Crystal; Space group; Case; expt.; Theory; Remark; Result
Cd2Hg2ZnSe5; I-4m2; S_Se defect (next to 2 Cd and 2 Zn), doped with 10% sulfur; -; HISS; -; "calculated largest gap near E_F 1.148 eV; calculated energy gap between occupied and unoccupied states 1.148 eV"
Ra2Sn; Fm-3m; (111) surface, 9.8 Å thick layer; -; SCAN+rVV10; -; ionisation energy 2.2 eV
YHBrI; P63mc; 2D sheet, layer number N = 1; -; LDA; doubtful: it includes the strain energy of another functional's geometry; ΔH_f -1.7 eV atom⁻¹
PtAg3; Pm-3m; Ga_Ag defect, 1 of 24 replaced; -; r2SCAN+SOC; -; DOS near E_F (about ±0.4 eV) 0.263 states/eV per atom
Ge5Si3C2; Imm2; -; -; HSE06; -; DOS near E_F (about ±0.2 eV) 0.054 states/eV per atom
SrMgPdAg; R3m; Ni_Pd defect, 1 of 8 replaced; -; r2SCAN+rVV10; -; substitutional energy 1.5 eV
Nb2Rh; I4/mcm; (101) surface, 10.0 Å thick layer; -; r2SCAN; -; surface energy σ 2.5 J m⁻²
Zr3TaTe8; R-3m; 2D sheet, layer number N = 1; -; optPBE-vdW; doubtful; DOS near E_F (about ±0.2 eV) 0.381 states/eV per atom
Rb2ScAgF6; R-3; Ti_Sc defect, 1 of 4 replaced; -; r2SCAN; -; "total spin moment per cell 1 Bohr magnetons; maximum atom-resolved spin moment 0.779 Bohr magnetons"
Cd2HgSeTe2; Cm; -; -; PBEsol; -; bulk elastic modulus 44 GPa
Y2Cr2CSi2; C2/m; neutral Cr_Y defect, 28-atom simulation cell; -; SCAN+rVV10; doubtful; "DOS spin polarization near E_F 11.47 %; total spin moment per cell 4.307 Bohr magnetons; maximum atom-resolved spin moment 3.605 Bohr magnetons"
ScZrGe; P4/nmm; (001) surface, 15.0 Å thick layer; -; PBEsol; -; E_vac − E_F 3.1 eV
rock-salt ThC; Fm-3m; (001) surface, 13.2 Å thick layer; -; rMS-RPBEl; doubtful: it includes the strain energy of another functional's geometry; surface energy σ 0.8 J m⁻²
L12 Ni3Al; -; Mg_Ni defect, 1 of 24 replaced; -; HSEsol; -; "DOS near E_F (about ±0.4 eV) 0.270 states/eV per atom; DOS spin polarization near E_F -20.31 %; total spin moment per cell 7.181 Bohr magnetons; maximum atom-resolved spin moment 0.650 Bohr magnetons"
K2ScBiTe4; P2/m; Cl_Te defect (next to 2 Bi, 3 K and 1 Sc), 1 of 16 replaced; -; r2SCAN+rVV10; -; "calculated largest gap near E_F 1.495 eV; calculated energy gap between occupied and unoccupied states 0.000 eV"
Cd5ZnSe6; P31m; (10-10) surface, 6.4 Å thick layer; -; EV93; -; calculated energy gap 2.0 eV
NbCu2; P63/mmc; neutral V_Cu defect (site 2 of 2), 36-atom simulation cell; -; HSE06; -; DOS near E_F (about ±0.4 eV) 0.839 states/eV per atom
YCoSb2; P4/nmm; neutral V_Co defect, 32-atom simulation cell; -; r2SCAN; -; "DOS near E_F (about ±0.4 eV) 0.500 states/eV per atom; DOS spin polarization near E_F -13.46 %; total spin moment per cell 7.345 Bohr magnetons; maximum atom-resolved spin moment 1.274 Bohr magnetons"
Pt3PdS8; R-3m; 2D sheet, 2L; -; r2SCAN+D3(BJ); -; electron affinity 5.3 eV
ZrPdAg; I4mm; (100) surface, 8.7 Å thick layer; -; rev-vdW-DF2; doubtful: it includes the strain energy of another functional's geometry; surface energy σ 2.1 J m⁻²
Au2Cu; Pnma; (010) surface, 8.0 Å thick layer; -; WC; doubtful; DOS near E_F (about ±0.2 eV) 0.336 states/eV per atom
YFe6Si6; P6/mmm; (10-11) surface, 11.1 Å thick layer; -; r2SCAN; -; "DOS near E_F (about ±0.2 eV) 0.476 states/eV per atom; DOS spin polarization near E_F -19.84 %; maximum atom-resolved spin moment 2.637 Bohr magnetons"
Sc4RuInGa2; R-3m; -; -; r2SCAN+SOC; -; DOS near E_F (about ±0.4 eV) 0.405 states/eV per atom
In4Al3As7; Imm2; S_As defect (next to 3 Al and 1 In), 1 of 14 replaced; -; r2SCAN+D3(BJ)+SOC; doubtful: it includes the strain energy of another functional's geometry; substitutional energy 0.2 eV
Sc8CAs3S3; R-3m; -; -; r2SCAN+D3(BJ)-ATM; -; DOS near E_F (about ±0.4 eV) 0.503 states/eV per atom
TiPd2; I4/mmm; Sn substituting for Ti, 1 in 9; -; HSE06; -; substitutional energy 0.3 eV
CrNiMo2B2; Pnc2; -; -; HSE06; -; calculated energy gap 0.0 eV
Rh5CuAl4; P4/mmm; neutral Cu-on-Rh antisite (next to 4 Al and 4 Cu), 40-atom cell; -; r2SCAN; -; DOS near E_F (about ±0.4 eV) 0.278 states/eV per atom
In5Ga3Se4S4; P3m1; -; -; HSEsol; -; "calculated largest gap near E_F 0.909 eV; calculated energy gap between occupied and unoccupied states 0.909 eV"
NaRuO3; C2/m; -; -; vdW-DF2; doubtful: it includes the strain energy of another functional's geometry; ΔH_f -1.4 eV atom⁻¹
beta-CuCNS; R3m; -; a = 3.857, c = 16.449 Å (3-layer polytype, powder X-ray diffraction); HSE06; -; "length of lattice vector a 3.891 Å; c 16.42 Å"
LaIn2Sn; P4/mmm; Sr_La defect, 1 of 8 replaced; -; r2SCAN+SOC; -; DOS near E_F (about ±0.4 eV) 0.479 states/eV per atom